PtSiS3 (C2/m), (001) surface by r²SCAN+rVV10 -> E_surf 0.15 J/m2
Cs2HgSbCl6 (Fm-3m) by r²SCAN+rVV10 -> B_0 26 GPa
NiPd3O8 (R-3m), temperature: 300 by Boltzmann equation in r²SCAN -> Tr(κ_L)/3 (r2SCAN, T = 300 K) 78.8 W/mK, minimum over directions of the lattice thermal conductivity κ_l at room temperature from r2SCAN Boltzmann transport 76.82 W/mK, anisotropy factor κ_lat(max)/κ_lat(min) at room temperature from the BTE with the r2SCAN meta-GGA 1.04, average phonon linewidth-to-frequency ratio at room temperature from the Boltzmann transport equation with r2SCAN 0.20 %, Wigner coherence term as a fraction of the total lattice thermal conductivity at room temperature (r2SCAN, Boltzmann transport) 0.00 %
Zr4Mo (I4/m) by r²SCAN -> mass density 7.11 g/cm3, energy relative to the most stable decomposition products 37 meV/atom, energy of cohesion 5.68 eV per atom, D(E_F) 1.20 per eV per atom
Cs3Sb2Br9 (P-3m1) by r²SCAN+rVV10 -> computed bandgap 2.01 eV; vs experimental value: optical gap = 2.66 eV (powder, exciton absorption peak)
ordered Ga0.5Al0.5SiAs (P3m1) by an optimally tuned hybrid (PBE-based, with a spin-orbit correction) -> computed difference between the minimum direct gap and the fundamental gap with the optimally tuned hybrid functional 0.35 eV
Ba2CaSb2 (Pnma) by r²SCAN+rVV10 -> G-modulus 18 GPa, Young's modulus of elasticity 44 GPa
Pa2PbC (P4/nmm) by r²SCAN -> G-modulus 28 GPa, Young's modulus of elasticity 75 GPa
ordered Hg0.2Cd0.8Te (R3m) by an independent-particle absorption spectrum (r²SCAN, shifted to HSE06+D3's gap) -> computed optical absorption edge minus bandgap 0.05 eV
LuCuAsO (P4/nmm) by r²SCAN -> mass density 8.69 g/cm3, energy relative to the most stable decomposition products 49 meV/atom, energy of cohesion 5.33 eV per atom, D(E_F) 0.35 per eV per atom
NaBiFeNbO6 (R3) by r²SCAN+U -> B_0 105 GPa
TiWRe2 (R-3m) by r²SCAN -> mass density 16.55 g/cm3, energy relative to the most stable decomposition products 35 meV/atom, energy of cohesion 7.22 eV per atom, D(E_F) 0.29 per eV per atom
MgTe3 (P21/m) by HSEsol -> net spin moment 0.00 μB per atom
double perovskite Sr2AlTaO6 (Fm-3m) by HSE06 -> net spin moment 0.00 μB per atom
SrCaGa4 (P6/mmm), (10-13) surface by r²SCAN (remark: perhaps lowered by a distortion) -> E_surf 0.92 J/m2
Y2GaSi2 (Immm), spin-orbit: if heavy by r²SCAN -> r2SCAN square-wire resistivity ρ (w = 8 nm, T = 300 K, any SOC correction included) 28.7 micro-ohm cm
ZnMo2F8 (P-1), temperature: 300 by Boltzmann equation in PET-OMat, on a structure that the potential relaxed and DFT didn't -> mean LTC at room temperature (phonon Boltzmann equation, machine-learned force field) 2.08 W/mK, phonon thermal conductivity in the direction of highest conductivity at room temperature from Boltzmann transport calculations with an ML potential 2.88 W/mK, lowest principal lattice thermal conductivity (LTC) at room temperature from a phonon BTE calculation with a machine learning potential (MLP) 1.15 W/mK, lattice thermal conductivity anisotropy ratio κ_max/κ_min at room temperature (BTE, machine-learned potential) 2.50, average isotopically pure lattice thermal conductivity at room temperature (BTE, machine-learning potential) 2.09 W/mK, average phonon broadening relative to mode frequency at room temperature from the BTE with a machine-learning force field 5.04 %
WB (Cmcm) by PBEsol -> net spin moment 0.00 μB per atom
(201) Si3As4O12 surface (C2) by r²SCAN+rVV10 (remark: perhaps lowered by a distortion) -> E_surf 0.89 J/m2
NbMoN2 (P-6m2) by r²SCAN -> G-modulus 197 GPa, Young's modulus of elasticity 497 GPa
(11-1) Rb2HgZn2GeTe6 surface (C2/c) by r²SCAN -> E_surf 0.22 J/m2
BiO2 (Fm-3m) by r²SCAN -> B_0 157 GPa
Si (P42/ncm) by r²SCAN -> average volume per atom 20.8 A^3/atom; vs experimental value: Si (Fd-3m): volume = 20.02 Å³/atom (298 K, diffraction)
SiTeSe (C2/m) by HSE06 -> computed bandgap 1.50 eV